Simulation summary

With PBEsol+DMFT, we obtain for the (1 0 0) surface plane of YMnNiGe2 in I-4m2, tetragonal (4.0 Å thin film) a largest long-lived d-shell local moment in the paramagnetic state of 3.723 Bohr magnetons and a maximum instantaneous local moment of a d shell of 3.830 Bohr magnetons.
Calculations on Sb substituting for Se in AgSe2NbO7 in Cmcm (1 in 8) with optB88-vdW yield a calculated largest Eg near the Fermi energy of 1.409 eV and a calculated E_gap (HOMO-LUMO) of 0.160 eV. In the lab, undoped AgSe2NbO7 (Cmcm) shows a band gap of 3.12 eV (powder, 295 K, diffuse reflectance).